Calculated properties

With WC, we obtain for Au1 Pt1 in P4/mmm an average DOS within approximately ±0.2 eV of the Fermi level of 0.803 states/eV per atom and an average vF of 5.019 10⁵ m/s.
Calculations on B2 ruthenium monoaluminide in Pm-3m (in the RuGa lattice) with revPBE yield an average DOS within approximately ±0.2 eV of the Fermi level of 0.878 states/eV per atom, an average vF of 5.094 10⁵ m/s, a polycrystalline shear modulus in the Voigt-Reuss-Hill approximation of 89.85 GPa, a Hill-averaged Young's modulus of 226.6 GPa, an elastic stiffness constant C11 of 253.5 GPa and an elastic stiffness constant C12 of 110.6 GPa. In experiments on unstrained RuAl (Pm-3m), the shear modulus is 106 GPa (polycrystal, experimental column of Table 8). In experiments on unstrained RuAl (B2, Pm-3m), the Young's modulus is 267 GPa.
With PW91, we obtain for Ag2 Sc1 in I4/mmm an average DOS within approximately ±0.2 eV of the Fermi level of 0.406 states/eV per atom and an average vF of 5.121 10⁵ m/s.
With rVV10, we obtain for Pt3SSe5 in P3m1 (-1% biaxial strain in the (0001) plane) an average DOS within approximately ±0.2 eV of the Fermi level of 0.213 states/eV per atom.
Calculations on TaW3 in Ama2 with DFT-PBE yield an average DOS within approximately ±0.2 eV of the Fermi level of 0.647 states/eV per atom.
Calculations on Ge2SbGaTe5 in P3m1 (-2.4% biaxial strain in the (0001) plane) with LAK (remark: doubtful) yield an average DOS within approximately ±0.2 eV of the Fermi level of 0.320 states/eV per atom.
With DFT-PBE, we obtain for Fe3 Sn2 V3 in P-6m2 an average DOS within approximately ±0.2 eV of the Fermi level of 0.825 states/eV per atom, a near-EF spin polarization of 11.75 % and a max. atomic spin moment ms of 2.024 Bohr magnetons.
With DFT-PBEsol, we obtain for CaCuP in P63/mmc (remark: doubtful) an average DOS within approximately ±0.2 eV of the Fermi level of 0.083 states/eV per atom.